Computed values

crystal  symmetry  system  theory  remark  result  lab value
rhombohedral strontium titanate (SrTiO$_3$)  R-3, No. 148  -  HSE06  -  mean atomic volume 13.2 A^3/atom  SrTiO3 (Pm-3m): volume 11.85 Å³/atom (diffraction)
ScZr2N2  Immm  -  HSE06  doubtful: it includes the strain energy of another functional's geometry  enthalpy of formation -1.54 eV per atom  -
hexagonal MgZnY  P-62m, No. 189  -  PET-OMAD-S (machine-learned potential)  -  enthalpy of formation -0.11 eV per atom  -
hexagonal MoVTe$_4$  P-6m2, No. 187  -  rVV10  -  enthalpy of formation -0.20 eV per atom  -
CuO  F-43m  -  HISS  -  calculated band-gap energy 0.00 eV  -
monoclinic BaZrAs$_2$O$_8$  C2/m, No. 12  on the lattice of BaTiAs2O8  evGW@r2SCAN  -  calculated smallest valence-to-conduction band gap at the same k-point 7.678 eV  -
rhombohedral SrZnC$_2$O$_6$  R-3, No. 148  -  BLYP  without LO-TO splitting  maximum zone-center phonon frequency (no LO-TO splitting) 1328 cm⁻¹  -
orthorhombic ordered Rb$_{0.25}$K$_{0.75}$CuO  Imm2, No. 44  -  PBEsol  -  enthalpy of formation -0.96 eV per atom  -